At the PBEsol level, Tl2TeI6 (P21/c, No. 14) shows a heat of formation of -0.35 eV/atom.
According to an optimally tuned hybrid with spin-orbit coupling, wurtzite magnesium telluride (cell and ions relaxed in r2SCAN+rVV10) has a calculated direct gap E_g^dir of 3.98 eV. As measured, MgTe (P63mc) has a band gap of 3.49 eV (β, wurtzite, direct).
At the PBEsol level, chalcopyrite copper iron sulfide shows a heat of formation of -0.37 eV/atom. Measurements on it find a formation enthalpy of -193.6 kJ/mol (298.15 K).
At the revPBE+D3 level, La2ZrS5 (Pnma) shows a lattice parameter a of 11.255 angstrom, a unit-cell parameter b of 8.177 angstrom and a cell length c of 7.286 angstrom. Experimentally, La2ZrS5 (Pnma) has a = 11.478, b = 8.201, c = 7.38 Å (100 K, diffraction, on the paper's own axes).
According to HSEsol, α-dysprosium(III) sulfide (remark: 4f levels left out) has a calculated E_g of 1.31 eV. Experimentally, it has a band gap of 1.77 eV (orthorhombic).
At the BEEF-vdW level, B2 MgAg (Pm-3m, No. 221) shows a G (polycrystalline average) of 26.2 GPa, an E_iso of 68.5 GPa, an isotropic transverse contraction ratio of 0.305, an elastic stiffness c11 of 75.0 GPa, an elastic stiffness c12 of 50.5 GPa and an elastic stiffness c13 of 50.5 GPa. Experimentally, it has a C11 of 87.2 GPa (beta', single crystal, 77 K) and a C12 of 56.35 GPa (beta', single crystal, 300 K).
At the r2SCAN level, CsMnBr3 (P63/mmc) shows a cohesive energy (E_c) of 3.20 eV/atom.
According to r2SCAN, Cs3Cu2I5 (Pnma, No. 62) has a cohesive energy (E_c) of 2.78 eV/atom.